Computed values

paraelectric lithium metatantalate by r2SCAN+rVV10 → ΔE<sub>f</sub> -3.0 eV per atom [measured: LiTaO3 (rhombohedral, R3c): formation enthalpy -1416 kJ/mol (powder, 298 K, oxide melt solution calorimetry with thermochemical cycle)]
monoclinic Fe<sub>2</sub>Se<sub>3</sub>S (Pc, No. 7) by r2SCAN+rVV10 → ΔE<sub>f</sub> -0.4 eV per atom
tetragonal SrCu<sub>9</sub>Au<sub>4</sub> (I4/mcm, No. 140) by r²SCAN → ΔE<sub>f</sub> -0.1 eV per atom
rhombohedral Li<sub>6</sub>LaAs<sub>3</sub> (R-3m, No. 166) by HSE06 → ΔE<sub>f</sub> -1.0 eV per atom